Calculated properties

Crystal & Symmetry & System & experiment & Method & Remark & Result \\
\hline
Cs2CdCl2F2 & I4/mmm & - & - & PBE+D3(BJ) & - & bulk modulus 27 GPa \\
NiVSi (110) surface & F-43m, no. 216 & film thickness 3.8 Å & - & DFT (PBEsol) & - & E_vac − E_F 4.55 eV \\
SnHfS4 & Imma, no. 74 & - & - & rev-vdW-DF2 & - & direction-averaged hole mass m_h (harmonic mean) 0.322 m0 \\
Rb4F2BrCl & P4/m & - & - & DFT (r2SCAN) & - & bulk modulus 17 GPa \\
beta-Sn3N4 & P63/m & (0001) surface, 5.2 Å film & - & LAK & doubtful: it includes the strain energy of another functional's geometry & surface energy 1.91 J m⁻² \\
ZnLiN (110) surface & F-43m, no. 216 & film thickness 10.4 Å & - & MS2 & doubtful: it includes the strain energy of another functional's geometry & surface energy 1.15 J m⁻² \\
TiGe2 & - & (001) film, about 11 Å thick, with Mo for the outermost Ti & - & DFT (r2SCAN) & - & E_vac − E_F 4.54 eV \\
InN (110) surface & F-43m, no. 216 & film thickness 5.4 Å & - & DFT (r2SCAN) & - & surface energy 1.57 J m⁻² \\
AlScYN3 & P3m1, no. 156 & C(N) center (next to 3 Al and 3 Sc), substituted fraction x = 1/12 & - & DFT (r2SCAN) & doubtful: it includes the strain energy of another functional's geometry & ΔE_sub 3.75 eV \\
Ta2Si (101) surface & I4/mcm, no. 140 & film thickness 7.8 Å & - & PET-OMAD-S (machine-learned potential) & - & surface energy 2.74 J m⁻² \\
AlGa2N3 & P6_3mc, no. 186 & V(Ga)^{×} center (site 2 of 2), cell size N_atoms = 36 & AlGa2N3 (alloy, P63mc): band gap = 4.09 eV (film, photoluminescence peak) & HSE06@PBE & - & computed width of the largest electronic gap close to E_F 1.389 eV; computed energy of the lowest unoccupied state relative to the highest occupied state 0.691 eV; net μ_spin per cell 3 μ_B; maximum site-projected spin moment 0.268 μ_B \\
Ni2PAs (010) surface & C2/m, no. 12 & film thickness 8.7 Å & - & RPBE & - & E_vac − E_F 4.47 eV \\
NiFe & P4/nmm & (110) surface, 3.5 Å film & - & DFT (PBE) & - & DOS within ~0.2 eV of E_F 1.241 states/eV per atom; spin polarization near the Fermi level -73.01 %; maximum site-projected spin moment 2.858 μ_B \\
FeB (001) surface & Pnma, no. 62 & film thickness 7.9 Å & - & DFT (LDA) & doubtful: it includes the strain energy of another functional's geometry & surface energy 3.53 J m⁻² \\
GaInS2 & R3m, no. 160 & ultrathin sheet, 4-layer stack & - & HSE06@PBE & doubtful & ionization energy 6.65 eV \\
WMoSe4 & P-6m2 & V substituting for Mo, under -1.6% of biaxial strain in the (0001) plane, 1 in 4 & - & DFT (PBE) & doubtful: the moment doesn't fit the electron count, so bands are partly filled on this k-mesh & net μ_spin per cell 0.555 μ_B; maximum site-projected spin moment 0.295 μ_B \\